First-principles data

When Ga replacing Si (site 1 of 2) in two-layer pseudowollastonite (CaSiO3) (substitution level 1/6) is calculated with HSE06, the calculated widest gap near the Fermi level is 5.309 eV, the calculated gap between filled and empty levels is 0.272 eV, the net spin moment of the cell is 1 μB and the largest spin moment on one atom is 0.350 μB.

When a neutral O vacancy (site 5 of 6) in Ca4LuB3O10 (space group Cm) (36-atom cell) is calculated with DD-RSH-CAM, the calculated widest gap near the Fermi level is 5.109 eV and the calculated gap between filled and empty levels is 5.109 eV.

When a neutral vacant O site (site 1 of 3) in K2S2O5 (space group #11) (36-atom host supercell) is calculated with HSE06, the calculated widest gap near the Fermi level is 3.660 eV and the calculated gap between filled and empty levels is 3.660 eV.

We ran HSE06 on a neutral O interstitial in NaAg2BiBr6 (space group #146) (30-atom host supercell) and found that its calculated widest gap near the Fermi level is 3.154 eV and its calculated gap between filled and empty levels is 3.154 eV.

When SrGa4O7 (space group #15) is calculated with LDA, the calculated widest gap near the Fermi level is 2.488 eV and the calculated gap between filled and empty levels is 2.488 eV.

When MoSTe (space group #62) is calculated with rVV10, the calculated widest gap near the Fermi level is 0.694 eV and the calculated gap between filled and empty levels is 0.694 eV.

We ran HSE06 on N replacing S (site 2 of 3) in KCeSiS4 (space group #11) (N doping level: 6.25%) (remark: doubtful) and found that its calculated widest gap near the Fermi level is 1.770 eV. Measurements on undoped KCeSiS4 (P21/m) find an optical gap of 2.68 eV (powder, diffuse reflectance).

When Ge replacing Si in Li2SiO3 (space group #36) (substitution level 1/6) is calculated with HSE06, the calculated widest gap near the Fermi level is 6.710 eV and the calculated gap between filled and empty levels is 6.710 eV.

When a neutral vacant O site (2-fold site) in CsPO3 (space group #62) (40-atom host supercell) is calculated with HSE06, the calculated widest gap near the Fermi level is 6.330 eV and the calculated gap between filled and empty levels is 6.330 eV.

We ran HSE06 on P replacing Se in Pb2CdS2Se (space group #1) (substitution level 1/5) and found that its calculated widest gap near the Fermi level is 0.865 eV and its calculated gap between filled and empty levels is 0.000 eV.

We ran PBEsol on a neutral vacant N site (site 1 of 7) in Sc4In2AlN7 (space group #44) (28-atom host supercell) and found that its calculated widest gap near the Fermi level is 0.826 eV and its calculated gap between filled and empty levels is 0.000 eV.

We ran HSE06 on ordered PbS0.625Se0.375 (space group #1) and found that its calculated widest gap near the Fermi level is 0.816 eV and its calculated gap between filled and empty levels is 0.816 eV.

We ran HSE06 on Cd2OS (space group #36) and found that its calculated widest gap near the Fermi level is 1.072 eV and its calculated gap between filled and empty levels is 1.072 eV.

When a neutral vacant Ge site (site 1 of 2) in GeNO2 (space group #6) (32-atom host supercell) is calculated with evGW0@r2SCAN (remark: doubtful), the calculated widest gap near the Fermi level is 3.739 eV.

We ran evGW0@r2SCAN on CaZnO2 (space group #152) and found that its calculated widest gap near the Fermi level is 4.471 eV and its calculated gap between filled and empty levels is 4.471 eV.

When Na replacing Ba in Ba2SrTeO6 (space group #148) (substitution level 1/8) is calculated with HSE06, the calculated widest gap near the Fermi level is 4.940 eV, the calculated gap between filled and empty levels is 0.000 eV, the net spin moment of the cell is 1 μB and the largest spin moment on one atom is 0.068 μB.